First-principles data

r2SCAN+D3(BJ) run on HgSnSe₂ (Cm, monoclinic), 2D form, 4 layers (remark: doubtful) finished: electron affinity = 4.85 eV
DFT (LDA) run on Ga₂AlInO₆ (R3, rhombohedral) finished: computed band gap = 2.29 eV
PET-OMAD-S (machine-learned potential) run on Sc3In2N5 (C2/m) finished: shear modulus (Hill average) = 115.5 GPa, Young's modulus (Hill average) = 287.1 GPa
optB88-vdW run on MoWS₄ (Cm, monoclinic) finished: computed band gap = 0.95 eV [experiment: MoWS4 (alloy, P63/mmc): band gap = 1.4 eV (photoluminescence at ambient conditions)]
DFT-PBEsol run on LaScGe (I4/mmm), (100) surface, 6.5 Å film finished: density of states within about 0.2 eV of the Fermi level = 1.575 states/eV per atom
DFT (LDA) run on (101̄0) Sn₂AuPd₂Ag surface (P3̄m1, trigonal), 12.1 Å film (remark: doubtful: it includes the strain energy of another functional's geometry) finished: surface energy = 1.30 J/m²
TPSS run on YBe₂N₂Br (P6̄m2, hexagonal), neutral yttrium vacancy, 24-atom cell, from the pure elements (remark: doubtful: it includes the strain energy of another functional's geometry) finished: defect formation energy = 4.38 eV
PBE+D3(BJ) run on Bi₂Te₂S (R3m, rhombohedral), 2D form, 1 layer finished: cleavage energy = 0.46 J/m²